Calculated properties

* La6Al7 in R-3m, Y substituting for La (16-fold site), 1 in 12: DFT-PBEsol DOS within ~0.4 eV of EF 0.731 states/eV per atom
* Ni5Se2Si in #139: v2-sregTM DOS within ~0.2 eV of EF 0.547 states/eV per atom
* baryte (BaO4S), (100) slab, 13.3 Å thin film: DFT-PBEsol E_vac − E_VBM 5.17 eV
* Au3La3Mg2Sn in #38: DFT-HSE06 DOS within ~0.4 eV of EF 0.518 states/eV per atom
* ordered Ga0.25Al0.75N in #115, V_Al^{0} (site 2 of 2), 32-site supercell: DFT (LDA) calculated largest eigenvalue gap in the neighborhood of the Fermi level 1.687 eV, calculated energy gap between occupied and unoccupied states 0.040 eV; vs lab value: Ga0.25Al0.75N (alloy, wurtzite, P63mc): band gap 5.25 eV (film, 300 K, deep-UV photoluminescence)
* Y2C in Fd-3m, (001) surface, 10.2 Å film: DFT (LDA) electron work function 2.31 eV; vs lab value: Y2C (R-3m): work function 2.9 eV (polycrystal, photoelectron spectroscopy)
* Ta2PtPd4 in C2/m: PBEsol+SOC calculated E_gap 0.00 eV
* (010) Al2Ca3Ge4 surface in #12, 6.1 Å thin film: DFT-r2SCAN surface energy 0.99 J/m²
* SrAu2AgZn2 in P-3m1: DFT-PBEsol DOS within ~0.2 eV of EF 0.374 states/eV per atom
* CrIr6V in #187, v_Ir^{0} (site 1 of 2), 24-atom supercell, elemental reference states: SCAN (remark: doubtful: it includes the strain energy of another functional's geometry) energy of formation 3.18 eV
* AuCr2Se4 in #227: DFT-PBEsol DOS within ~0.4 eV of EF 0.372 states/eV per atom, spin polarization P close to the Fermi level 59.67 %, shear modulus (VRH average) 20.93 GPa, Young's modulus (Voigt–Reuss–Hill average) 58.12 GPa, single-crystal elastic constant C11 110.1 GPa, single-crystal elastic constant C12 75.22 GPa
* AsGaIn5P5 in #156, Sb_P (site 4 of 5), substituted fraction x = 1/20: optPBE-vdW (remark: doubtful: it includes the strain energy of another functional's geometry) energy of substitution 0.70 eV